First-principles data

GeN₂OSi (No. 8) was studied in GGA-PBEsol, where its shortest N nearest-neighbour distance equals 1.719 Å and its distance from N to its farthest first-shell neighbor equals 1.836 Å.

Within DFT-LDA, PSe₃Sn (No. 14) (ε_[100] = -2%, uniaxial) (remark: doubtful: the k-points may have missed a band edge, or a crossing of bands) is found to have an average electron effective mass of 0.58 m0.

AsCuLi₂ (No. 225) was studied in GGA-PBEsol, where its mean atomic volume equals 13 A^3/atom.

Within r²SCAN, trigonal Te (P3221) (+3.6% uniaxial strain along [0001]) is found to have a lowest q = 0 optical phonon frequency ν_opt (minus sign if imaginary) of 79.55 1/cm.

Within r²SCAN, Ge₄Si₂Ta₃ (No. 21) (ε_[001] = +1%, uniaxial) is found to have a unit-cell edge length a of 4.902 Å, a lattice constant b of 8.488 Å, a c of 6.747 Å, a mass per unit volume of 10.52 g/cm^3, a mean nearest-neighbour distance of 2.619 Å and a shortest Ta nearest-neighbour distance of 2.634 Å.

Within vdW-DF-cx, Pb3TaPO8 (R3m) (remark: doubtful) is found to have a hole effective mass mh* harmonically averaged over directions of 2.691 m0.

SrTi2ZrO6 (P4/mmm) (at 12 GPa) was studied in GGA-PBEsol, where its density of electronic states g(E) within roughly 0.2 eV on either side of the Fermi level equals 0.444 states/eV per atom.

C15 TaV2 (Fd-3m) was studied in DFT-LDA, where its density of electronic states g(E) within roughly 0.2 eV on either side of the Fermi level equals 1.279 states/eV per atom.

In the lab, TiO2 (Pbcn) shows a band gap of 3.18 eV (powder, nanostructure, valence-loss EELS and UV-VIS diffuse reflectance). titanium dioxide-II ((100) plane strained biaxially by +1%) was studied in DFT-LDA, where its theoretical band gap equals 2.5 eV.

In the lab, unstrained FeNi3 (Pm-3m) shows an ordered moment of 2.75 μB (for Fe, neutron diffraction). Within GGA-PBE, L12 FeNi₃ (No. 221) (+1% [001] uniaxial strain, lateral dimensions fixed) is found to have a density of electronic states g(E) within roughly 0.2 eV on either side of the Fermi level of 0.725 states/eV per atom, a spin polarisation of the electronic states near the Fermi level of -57.67 % and a largest single-site spin moment (m_max) of 2.828 μ_B.

Within GGA-PBE, CrGeMn (No. 46) is found to have a magnetic moment per atom of 0.2 Bohr magnetons per atom.

Al₂BaO₆Sn (No. 121) was studied in r²SCAN, where its formation enthalpy equals -2.6 eV atom⁻¹.